TiPt3Se8 [C2/m], -2.4% biaxial strain in the (100) plane; r²SCAN+D3(BJ); lattice constant a: 23.99 Å; b-axis length: 3.599 Å; unit-cell parameter c: 6.190 Å; theoretical density: 8.112 g/cc; average distance from each atom to its closest neighbor: 2.508 Å; minimum first-shell distance around Ti: 2.560 Å
monoclinic As2 Sb2 Se3 Te3 [Pm], uniaxially strained by -1.2% along [100]; PBE+D3(BJ); lattice constant a: 11.28 Å; b-axis length: 3.997 Å; unit-cell parameter c: 12.22 Å; theoretical density: 6.106 g/cc; average distance from each atom to its closest neighbor: 2.679 Å; minimum first-shell distance around Te: 2.629 Å
CdHfSi2O7 [C2], -0.8% biaxial strain in the (100) plane; GGA-PBEsol; lattice constant a: 6.830 Å; b-axis length: 8.495 Å; unit-cell parameter c: 4.697 Å; theoretical density: 5.726 g/cc; average distance from each atom to its closest neighbor: 1.720 Å; minimum first-shell distance around Cd: 2.201 Å
tetragonal Al5 Cu1 Nb1 Ti1 [P4/mmm], +1% isotropic strain within the (001) plane; r²SCAN; lattice constant a: 3.836 Å; unit-cell parameter c: 8.510 Å; theoretical density: 4.499 g/cc; average distance from each atom to its closest neighbor: 2.712 Å; minimum first-shell distance around Nb: 2.712 Å; d_max from Nb to its first coordination shell: 2.914 Å
Si6C5Ge [P3m1]; rev-vdW-DF2; lattice constant a: 3.063 Å; unit-cell parameter c: 18.43 Å; theoretical density: 3.339 g/cc; average distance from each atom to its closest neighbor: 1.935 Å
rhombohedral B6 Ca2 Ni1 O12 [R-3]; PBE+U; lattice constant a: 6.837 Å; unit-cell parameter c: 16.27 Å
2H-WSSe, +1% isotropic strain within the (0001) plane; r²SCAN+D3(BJ); lattice constant a: 3.265 Å; unit-cell parameter c: 12.66 Å; theoretical density: 8.378 g/cc; average distance from each atom to its closest neighbor: 2.456 Å; minimum first-shell distance around Se: 2.531 Å; d_max from Se to its first coordination shell: 2.531 Å
AuHgPb8 [C222]; GGA-PBE; lattice constant a: 7.246 Å; b-axis length: 12.33 Å; unit-cell parameter c: 6.965 Å; theoretical density: 10.97 g/cc; average distance from each atom to its closest neighbor: 3.018 Å; minimum first-shell distance around Hg: 3.109 Å
triclinic Mg2 S3 Se1 Zn2 [P1], Cm-type order, 58% pairs of dissimilar atoms; r²SCAN; lattice constant a: 3.952 Å; b-axis length: 6.844 Å; unit-cell parameter c: 6.853 Å; theoretical density: 3.367 g/cc; average distance from each atom to its closest neighbor: 2.380 Å
monoclinic In1 Sb1 Se3 [Cm], 0.5 GPa; GGA-PBEsol; lattice constant a: 12.12 Å; b-axis length: 3.971 Å; unit-cell parameter c: 6.998 Å; theoretical density: 4.994 g/cc; average distance from each atom to its closest neighbor: 2.575 Å; average distance from the Se site to the atoms in its nearest-neighbour shell: 2.629 Å; vs experimental value: In1 Sb1 Se3 (α, orthorhombic) at ambient pressure: density = 6.16 g/cm³
Pd2GeSi [Pmn21], -1% biaxial strain in the (100) plane; GGA-PBEsol; lattice constant a: 3.533 Å; b-axis length: 5.631 Å; unit-cell parameter c: 6.094 Å; theoretical density: 8.589 g/cc; average distance from each atom to its closest neighbor: 2.454 Å; minimum first-shell distance around Si: 2.419 Å
orthorhombic C1 S1 Ta2 [Amm2], +0.8% isotropic strain within the (001) plane; GGA-PBEsol; lattice constant a: 6.178 Å; b-axis length: 9.519 Å; unit-cell parameter c: 5.840 Å; theoretical density: 11.78 g/cc; average distance from each atom to its closest neighbor: 2.175 Å; minimum first-shell distance around C: 2.009 Å
SiGe9 [Imm2], -0.5% biaxial strain in the (100) plane; GGA-PBEsol; lattice constant a: 4.019 Å; b-axis length: 19.91 Å; unit-cell parameter c: 5.621 Å; theoretical density: 5.035 g/cc; average distance from each atom to its closest neighbor: 2.432 Å; minimum first-shell distance around Si: 2.400 Å
tetragonal Ca1 O6 Pb1 Ti2 [P4mm]; GGA-PBE; lattice constant a: 5.382 Å; unit-cell parameter c: 4.630 Å; theoretical density: 5.435 g/cc; average distance from each atom to its closest neighbor: 1.979 Å
Se4 Sn1 Zr1, atomically thin sheet, uniaxial strain of +0.5% parallel to the shortest primitive vector; GGA-PBEsol; lattice constant a: 3.730 Å; b-axis length: 6.656 Å; average distance from each atom to its closest neighbor: 2.684 Å; thickness t measured between outermost atomic centres: 3.191 Å; minimum first-shell distance around Zr: 2.675 Å; d_max from Zr to its first coordination shell: 2.710 Å
polarite (BiPd), uniaxially strained by +1% along [100]; GGA-PBE; lattice constant a: 9.012 Å; b-axis length: 7.286 Å; unit-cell parameter c: 10.72 Å; theoretical density: 11.90 g/cc; average distance from each atom to its closest neighbor: 2.903 Å; minimum first-shell distance around Bi: 2.882 Å; vs experimental value: BiPd (Cmc21): a = 8.707, b = 7.203, c = 10.662 Å (diffraction, on the paper's own axes); unstrained BiPd (sobolevskite, P63/mmc): density = 11.88 g/cm³ (X-ray density)
orthorhombic Hf1 O4 Zr1 [Pmmn], -0.8% isotropic strain within the (001) plane; GGA-PBE; lattice constant a: 3.576 Å; b-axis length: 3.577 Å; unit-cell parameter c: 10.55 Å; theoretical density: 8.215 g/cc; average distance from each atom to its closest neighbor: 2.064 Å; minimum first-shell distance around O: 2.058 Å
orthorhombic Hf3 O8 Zr1 [Amm2], uniaxially strained by -2.4% along [010]; GGA-PBEsol; lattice constant a: 3.613 Å; b-axis length: 6.949 Å; unit-cell parameter c: 10.31 Å; theoretical density: 9.679 g/cc; average distance from each atom to its closest neighbor: 2.051 Å; minimum first-shell distance around Zr: 2.048 Å
Cu3Te2 [P4mm]; GGA-PBEsol; lattice constant a: 3.994 Å; unit-cell parameter c: 5.904 Å; theoretical density: 7.862 g/cc; average distance from each atom to its closest neighbor: 2.603 Å; minimum first-shell distance around Cu: 2.583 Å; d_max from Cu to its first coordination shell: 2.829 Å
GaAl2AsSb2 [Cm]; GGA-PBEsol; lattice constant a: 14.03 Å; b-axis length: 4.233 Å; unit-cell parameter c: 5.975 Å; theoretical density: 4.574 g/cc; average distance from each atom to its closest neighbor: 2.527 Å; ∠(a, c) of the conventional cell: 115.2 degrees
orthorhombic Cs2 O3 Pb1 [Cmcm], +2% isotropic strain within the (001) plane; GGA-PBEsol; lattice constant a: 11.50 Å; b-axis length: 7.913 Å; unit-cell parameter c: 6.021 Å; theoretical density: 6.318 g/cc; average distance from each atom to its closest neighbor: 2.413 Å; minimum first-shell distance around Pb: 2.054 Å
CuAuO2 [R-3m]; GGA-PBE; lattice constant a: 3.048 Å; unit-cell parameter c: 18.25 Å; theoretical density: 9.919 g/cc; average distance from each atom to its closest neighbor: 2.025 Å; minimum first-shell distance around O: 2.022 Å; d_max from O to its first coordination shell: 2.034 Å
trigonal Al1 Ga2 In3 P6 [P3m1]; GGA-PBEsol; lattice constant a: 4.004 Å; unit-cell parameter c: 19.66 Å; theoretical density: 4.238 g/cc; average distance from each atom to its closest neighbor: 2.412 Å; minimum first-shell distance around Ga: 2.346 Å; d_max from Ga to its first coordination shell: 2.423 Å
monoclinic Al1 As2 I2 V1 [Cm], uniaxially strained by -1.5% along [010]; PBE+D3(BJ); lattice constant a: 15.06 Å; b-axis length: 3.636 Å; unit-cell parameter c: 6.041 Å; theoretical density: 5.189 g/cc; average distance from each atom to its closest neighbor: 2.560 Å; minimum first-shell distance around As: 2.438 Å
orthorhombic Nb1 O5 Ta1 [Pmc21], uniaxially strained by -1.5% along [010]; GGA-PBE; lattice constant a: 3.591 Å; b-axis length: 5.671 Å; unit-cell parameter c: 12.15 Å; theoretical density: 4.750 g/cc; average distance from each atom to its closest neighbor: 1.864 Å; minimum first-shell distance around Ta: 1.820 Å
Sn2GeSi [Pmm2], +1% uniaxial strain along [001]; GGA-PBE; lattice constant a: 4.272 Å; b-axis length: 4.333 Å; unit-cell parameter c: 6.253 Å; theoretical density: 4.851 g/cc; average distance from each atom to its closest neighbor: 2.589 Å; minimum first-shell distance around Ge: 2.518 Å
Au2BiGaO4 [P-3m1]; r²SCAN; lattice constant a: 3.262 Å; unit-cell parameter c: 12.80 Å; theoretical density: 10.37 g/cc; average distance from each atom to its closest neighbor: 2.090 Å
HfNb2CN2 [P3m1]; r²SCAN; lattice constant a: 3.168 Å; unit-cell parameter c: 7.757 Å; theoretical density: 9.955 g/cc; average distance from each atom to its closest neighbor: 2.225 Å; minimum first-shell distance around C: 2.227 Å; d_max from C to its first coordination shell: 2.256 Å
monoclinic As1 In2 P1 [Cm], uniaxially strained by +1% along [100]; GGA-PBE; lattice constant a: 22.53 Å; b-axis length: 4.281 Å; unit-cell parameter c: 7.443 Å; theoretical density: 4.950 g/cc; average distance from each atom to its closest neighbor: 2.616 Å; minimum first-shell distance around P: 2.589 Å
A-type Y2O3 [P-3m1]; GGA-PBE; lattice constant a: 3.670 Å; unit-cell parameter c: 5.898 Å; theoretical density: 5.451 g/cc; average distance from each atom to its closest neighbor: 2.280 Å; minimum first-shell distance around Y: 2.205 Å; d_max from Y to its first coordination shell: 2.581 Å; vs experimental value: Y2O3 (cubic, Ia-3): density = 5.03 g/cm³ (theoretical density)
rhombohedral Ag1 Co1 [R-3m]; GGA-PBE; lattice constant a: 2.715 Å; unit-cell parameter c: 13.69 Å; theoretical density: 9.508 g/cc; average distance from each atom to its closest neighbor: 2.715 Å; minimum first-shell distance around Ag: 2.715 Å; d_max from Ag to its first coordination shell: 2.768 Å
MgZnSe2 [P3m1], +1.6% biaxial strain in the (0001) plane; GGA-PBEsol; lattice constant a: 4.146 Å; unit-cell parameter c: 6.623 Å; theoretical density: 4.170 g/cc; average distance from each atom to its closest neighbor: 2.485 Å; minimum first-shell distance around Mg: 2.542 Å; d_max from Mg to its first coordination shell: 2.585 Å